[r2SCAN] Cs3CdBr5 (space group I4/mcm): volume = 41 Å³ per atom; vs measured: volume 40.29 Å³/atom (diffraction)
[PBEsol] orthorhombic Ag₂Cu₄GaSn (space group Amm2, no. 38), -1% biaxial strain in the (010) plane: volume = 14 Å³ per atom
[MACE-MPA-0 (machine-learned potential)] CoPd3B2 (space group Fmm2): volume = 11 Å³ per atom
[PBEsol] CaPd2P2 (space group I4/mmm), +2% biaxial strain in the (001) plane: volume = 17 Å³ per atom
[PET-OMat-S (machine-learned potential)] rhombohedral AlAs₂B₃N₂ (space group R3m, no. 160): volume = 11 Å³ per atom
[r²SCAN+rVV10] PbS (space group P63/mmc), started as wurtzite: volume = 32 Å³ per atom; vs measured: PbS (Fm-3m): volume 26.15 Å³/atom (diffraction)
[PBEsol+D3] 2H delafossite AlCuO₂, -1.2% biaxial strain in the (0001) plane: volume = 10 Å³ per atom; vs measured: unstrained AlCuO2 (P63/mmc): volume 9.99 Å³/atom (diffraction)
[PET-OMat-S (machine-learned potential)] rhombohedral CP₂W₃ (space group R32, no. 155): volume = 13 Å³ per atom
[PBEsol] zinc blende GaP (space group F-43m, no. 216): volume = 20 Å³ per atom; vs measured: volume 20.24 Å³/atom (diffraction)
[PBE] tetragonal H₂Hf₂Pd (space group I4/mmm, no. 139): volume = 13 Å³ per atom
[LDA] trigonal SeSnTe (space group P3m1, no. 156): volume = 26 Å³ per atom
[Tersoff (force field)] rhombohedral GeSi₁₃ (space group R3m, no. 160), +2% biaxial strain in the (0001) plane: volume = 21 Å³ per atom
[SevenNet-l3i5 (machine-learned potential)] rhombohedral C₂MoV (space group R-3m, no. 166): volume = 10 Å³ per atom
[PBEsol] Co2HfSi2 (space group I4/mmm), -1.2% biaxial strain in the (001) plane: volume = 13 Å³ per atom
[PBE] K2NiF4-type O₄SnSr₂ (space group I4/mmm, no. 139): volume = 15 Å³ per atom
[SevenNet-0 (machine-learned potential)] HfNbO4 (space group P-4m2): volume = 11 Å³ per atom
[PET-MAD-S 1.6+D3(BJ) (machine-learned potential)] hexagonal AlBNP (space group P-6m2, no. 187): volume = 15 Å³ per atom
[optB88-vdW] trigonal STeW (space group P3m1, no. 156): volume = 22 Å³ per atom
[PBE] Mn (space group Im-3m): volume = 11 Å³ per atom; vs measured: Mn (I-43m): volume 12.20 Å³/atom (diffraction)
[PBE+D3(BJ)] simple cubic Sn, at 1 GPa: volume = 28 Å³ per atom; vs measured: Sn (I41/amd) at ambient pressure: volume 27.05 Å³/atom (diffraction)
[PBEsol] orthorhombic CrGe₂Hg₂ (space group Imm2, no. 44): volume = 21 Å³ per atom
[rev-vdW-DF2] orthorhombic SSeSn₂ (space group Amm2, no. 38): volume = 25 Å³ per atom
[PBEsol] tetragonal Co₇Ru (space group P4/mmm, no. 123): volume = 11 Å³ per atom
[GFN1-xTB (tight binding)] tetragonal AlGaP₂ (space group P-4m2, no. 115): volume = 22 Å³ per atom